| crystal | space group | case | theory | remark | result | experiment |
|---|---|---|---|---|---|---|
| AcTaO4 | Cmc21 | - | HSE | - | ΔE_f -3.4 eV/atom | - |
| Ga8As7N (110) | F-43m | - | the study of adsorption in HSE06+D4 (starting from r2SCAN's structures) | - | HSE06-D4 E_ad of O 0.59 eV | - |
| Rh8ScThB8 | P-4m2 | - | r²SCAN | - | magnetic moment 0.0 μB per atom | - |
| Ca3CoFe12Ti16O48 | P1 | - | r2SCAN+U | - | ΔE_f -2.7 eV/atom | - |
| AlGaCu2Se4 | I-4 | - | r²SCAN | - | density 5.17 g/cm^3; E_compound − E_competing phases 1 meV atom⁻¹; cohesive energy per atom 3.71 eV/atom | - |
| Na2MgC2O6 (0001) | R-3 | - | r2SCAN+rVV10 | - | electron affinity χ from a semilocal functional -0.13 eV; semi-local DFT ionization potential (IP) 5.14 eV | - |
| CuSi15N32 | R-3 | - | PBE0 | - | ΔE_f -0.4 eV/atom | - |
| Zr5Ge4 | P63/mcm | - | r²SCAN | - | magnetic moment 0.0 μB per atom | - |
| Bi2Mg4O9 | P-3c1 | - | r2SCANh | - | ΔE_f -2.0 eV/atom | - |
| TaBaRbS4 | Pnma | - | r²SCAN | - | atomic volume 30 Å3/atom | - |
| L21 AlPd2Sc | - | - | LDA | - | ΔE_f -1.0 eV/atom | - |
| CsCl-type CoHf | - | - | r²SCAN | - | ΔE_f -0.4 eV/atom | formation enthalpy = -95 kJ/mol (experimental value quoted from Guo and Kleppa) |
| Al4RhLa2Ge2 | I4/mmm | - | r²SCAN | - | atomic volume 21 Å3/atom | - |
| CoHf2As (100) | P2_1/m | - | r²SCAN | - | WF 4.2 eV | - |
| CaWO4 | I41/a | (001) surface | HSE06, as a correction to r2SCAN | - | E_vac − E_C (HSE06) 2.86 eV; HSE06 ionisation potential (IP) for the lowest-energy facet 8.69 eV | - |
| In2MgNd3 (11-20) | P-3m1 | - | r²SCAN | - | non-dissociative H2 adsorption energy with the r2SCAN functional -0.18 eV | - |
| PbLa2Se4 | I-42d | (110) surface | r2SCAN+rVV10 | - | surface energy per unit area 0.7 J m⁻² | - |
| Sc3AsS | Pnma | - | GGA-PBEsol | - | ΔE_f -1.4 eV/atom | - |
| Rh7Zr3Si4 | C2/m | - | r²SCAN | - | calculated band gap 0.0 eV | - |
| cubic perovskite SrTaO3 | Pm-3m | (100) surface | r²SCAN | - | surface energy per unit area 1.2 J m⁻² | - |
| Sr2VN3 | C2/c | - | HSE | - | calculated band gap 2.6 eV | - |
| V7Sr16SiO32 | P-1 | - | r2SCAN+U | - | bulk modulus K 135 GPa | - |
| ZrBa2N2 | P-3m1 | - | r2SCAN+rVV10 | - | atomic volume 22 Å3/atom | - |
| InPrS2 | R-3m | - | HSE06 with spin-orbit coupling where it matters, at 300 K | without spin-orbit coupling | density of states effective mass of holes calculated with the HSE06 hybrid functional 0.30 m0 | - |
| Bi4GeSe7 | P-3m1 | (0001) surface | the study of adsorption in HSE06+D4 (starting from r2SCAN+D4's structures) | - | HSE06-D4 adsorption energy of CO -0.21 eV | - |
| Rh2Y7Te2 (011) | Imm2 | - | r²SCAN | - | surface energy per unit area 0.7 J m⁻² | - |
| TaSr2N3 | C2/c | - | r2SCANh | - | atomic volume 18 Å3/atom | volume = 17.68 Å³/atom (diffraction) |
| Ta3Hf2Ge4 | P2_1/c | - | r²SCAN | - | atomic volume 17 Å3/atom | - |
| OsZr | Pm-3m | neutral V_Os, Os-rich | r²SCAN | - | energy of formation 1.6 eV | - |
| SnTi7Pb24O40 | P1 | - | PBE0 | - | PBE0 band gap 4.16 eV | - |
| fcc Ir | Fm-3m | - | r2SCAN+rVV10 | - | bulk modulus K 392 GPa | bulk modulus = 341 GPa (fcc, 300 K, neon pressure medium, to 70 GPa, XRD compression) |
| MgHfO3 | R-3 | - | HSE | - | calculated smallest direct band-gap energy E_g,dir 6.77 eV | - |